Computed values

formula, symmetry, system, method, remark, result, measured
InGa3Se2S2, P3m1, "-2.25% biaxial strain in the (0001) plane, other dimensions held", PBE0, -, computed electronic band gap 2.71 eV, -
Bi2PbSnO6, Pmm2, -, GGA-PBEsol, -, hole effective mass (harmonic mean over directions) 1.038 m_e, -
cubic MnCo2Ge, #225, -, PET-OMat-S (machine-learned potential), -, bulk modulus B 201 GPa, -
GeSi4C5, R3m, -, GFN1-xTB (tight binding), without LO-TO splitting, ω_max(Γ) 770 cm^-1, -
rhombohedral Al2NP, #160, +1.6% uniaxial strain parallel to [1-100], HSE06, -, computed electronic band gap 0.22 eV, -
rhombohedral Ga4Al3P7, #160, -, AM05, -, computed electronic band gap 1.51 eV, -
rhombohedral ScAlN2, #166, "(10-10) biaxial strain, ε = +0.5%", rev-vdW-DF2, doubtful, electron band mass 0.37 m_e, -
orthorhombic InVO4, #65, -, MACE-MPA-0 (machine-learned potential), -, cell volume per atom 11.7 Å3/atom, InVO4 (Cmcm): volume 13.53 Å³/atom (diffraction)